Compound & Space group & System & Functional & Remark & ω$_{max}$(Γ) [cm-1] & measured \\
\hline
ordered TaSi$_{0.5}$Ge$_{0.5}$ & Immm & - & PET-OMAD-S (machine-learned potential) & without LO-TO splitting & 387 & - \\
silver aluminium telluride & Pm & - & PET-OMat-S (machine-learned potential) & without LO-TO splitting & 332 & - \\
halite (table salt) & - & - & PET-OMat-S (machine-learned potential) & without LO-TO splitting & 153 & NaCl (Fm-3m): highest zone-centre phonon 164 cm⁻¹ (film, far-infrared transmission) \\
LiCuCl2 & P4/mmm & - & PET-MAD-S 1.6 (machine-learned potential) & without LO-TO splitting & 227 & - \\
ordered Sc$_{0.5}$In$_{0.5}$N & R$\bar{3}$m & - & LDA & without LO-TO splitting & 594 & - \\
β-molybdenum digermanide & I4/mmm & -1% isotropic strain within the (001) plane & PBEsol & without LO-TO splitting & 268 & - \\
B2 CoFe & - & ε_[110] = -1%, uniaxial & MEAM (force field) & without LO-TO splitting & 291 & - \\
CCo$_3$Li & Pm$\bar{3}$m & - & PBE & without LO-TO splitting & 642 & - \\